LaOF (lanthanum oxyfluoride) (F-43m) / HSE / calculated electronic band gap: 6.62 eV
PbPdF6 (R-3m) / PET-MAD-S 1.6 (machine-learned potential) / V/N: 13.4 Å³ per atom
YCsS2 (P6_3/mmc) / AM05 / V/N: 28.4 Å³ per atom
Na2GaF5 (P4/mmm) / GGA-PBEsol (remark: doubtful) / orientationally averaged effective hole mass (harmonic average): 3.123 m₀
Ga3PSb2 (P3m1) / GGA-PBEsol (remark: without LO-TO splitting) / highest-frequency Γ mode without LO–TO splitting: 339 1/cm
Cu2PbTe3 (Cm) / GGA-PBEsol / calculated electronic band gap: 0.00 eV
ordered Ga0.8Al0.2As0.2Sb0.8 (R3m) / PET-OMAD-S (machine-learned potential) / V/N: 27.5 Å³ per atom
ZnCaSi3 (I4mm) / r²SCAN / ρ_calc: 3.442 g/cc / mean nearest-neighbour distance: 2.595 Å / a-axis length: 4.409 Å / lattice parameter c: 9.418 Å / avg. NN distance at the Zn site (5 neighbors): 2.491 Å
AlB2-type chromium diboride, shear strain of +2.25% between the [1-100] and [11-20] directions / MS-B86bl / calculated electronic band gap: 0.00 eV [lab value: unstrained CrB2 (P6/mmm): band gap = 0 eV (a metal, no gap)]
macedonite (lead titanate), +2% isotropic strain within the (110) plane / GGA-PBEsol (remark: without LO-TO splitting) / highest-frequency Γ mode without LO–TO splitting: 702 1/cm [lab value: unstrained PbTiO3 (tetragonal perovskite, P4mm): highest zone-centre phonon = 626.8 cm⁻¹ (ceramic, 300 K, unpolarised Raman)]
AlZn2AgS4 (I-42m) / r²SCAN / formation energy per atom: -0.95 eV per atom
ordered CuAlTe1.5Se0.5 (C2) / vdW-DF-cx / calculated electronic band gap: 1.00 eV